Simulation summary

Calculations on CoTa3S6 (P6322) with PBE (remark: doubtful: it includes the strain energy of another functional's geometry) yield a formation energy of -1.00 eV/atom.

With PET-OMat-S (machine-learned potential), we obtain for monoclinic Pd4AuAgSn4 (Pm) a formation energy of -0.38 eV/atom.

With MACE-MPA-0+D3(BJ) (machine-learned potential), we obtain for Mg3ZnO4 (R-3m) a formation energy of -2.60 eV/atom.

With r²SCAN, we obtain for orthorhombic TiVSi4 (Amm2) a formation energy of -0.40 eV/atom.

With PET-OMat-S (machine-learned potential), we obtain for tetragonal Ba2CaReS6 (I4/m) a formation energy of -1.24 eV/atom.

Calculations on a sheet of rhombohedral SnSb2Te4 (R-3m) (1-layer-thick film) with r2SCAN+rVV10 yield a formation energy of -0.13 eV/atom.

Calculations on tetragonal Sr4HfTiNb2O12 (I4/mmm) with r²SCAN (remark: doubtful: it includes the strain energy of another functional's geometry) yield a formation energy of -3.31 eV/atom.

With PBEsol+D3, we obtain for cubic AlB3Sb4 (P-43m) (remark: doubtful: it includes the strain energy of another functional's geometry) a formation energy of 0.41 eV/atom.

Calculations on cubic Zn4HfSnO8 (F-43m) with MACE-MPA-0 (machine-learned potential) yield a formation energy of -1.93 eV/atom.

With PBE, we obtain for NiRu3Si8 (Pm-3m) a formation energy of -0.30 eV/atom.

Calculations on a sheet of α-dibismuth triselenide (1-layer-thick film) with vdW-DF (remark: doubtful: it includes the strain energy of another functional's geometry) yield a formation energy of -0.32 eV/atom.

With PET-OMat-S (machine-learned potential), we obtain for Mg2Cd6S3Se5 (Cm) a formation energy of -0.79 eV/atom.

With PBEsol, we obtain for cubic Y4CaCdSe8 (F-43m) a formation energy of -1.69 eV/atom.

Calculations on monoclinic ScInN2 (C2/m) with PET-OMat-S (machine-learned potential) yield a formation energy of -0.82 eV/atom.

Calculations on monoclinic CoNiB2 (P2_1/m) with PBE (remark: doubtful: it includes the strain energy of another functional's geometry) yield a formation energy of -0.34 eV/atom.

With PBEsol, we obtain for rhombohedral BaSrNF (R3m) a formation energy of -1.87 eV/atom.

With MACE-MPA-0 (machine-learned potential), we obtain for InGaO3 (R3c) a formation energy of -1.83 eV/atom.

With MS2, we obtain for HP3-silicon(IV) sulfide (remark: doubtful: it includes the strain energy of another functional's geometry) a formation energy of -0.69 eV/atom. As measured, SiS2 (Ibam) has a formation enthalpy of -250 kJ/mol (298 K, thermochemical tables).

Calculations on half-Heusler TiPtGe (F-43m) with SevenNet-l3i5 (machine-learned potential) yield a formation energy of -0.89 eV/atom.

Calculations on a sheet of trigonal Ti3SnS8 (P-3m1) (1-layer-thick film) with PET-OMAD-S (machine-learned potential) (remark: doubtful: it includes the strain energy of another functional's geometry) yield a formation energy of -1.06 eV/atom.

With optB86b-vdW, we obtain for trigonal Sn3SSeTe (P3m1) (remark: doubtful: it includes the strain energy of another functional's geometry) a formation energy of -0.45 eV/atom.

With PBE, we obtain for Ga2Al2SnO8 (C2/m) a formation energy of -2.24 eV/atom.

With PBE+D3(BJ), we obtain for trigonal VSn3S8 (P-3m1) (remark: doubtful: the cell's symmetry or starting geometry may have kept it from a lower structure) a formation energy of -0.58 eV/atom.

With SCAN, we obtain for anatase-type zirconium(IV) oxide (I4_1/amd) (remark: doubtful: it includes the strain energy of another functional's geometry) a formation energy of -3.79 eV/atom. As measured, ZrO2 (monoclinic, P21/c) has a formation enthalpy of -258.5 kcal/mol (298 K).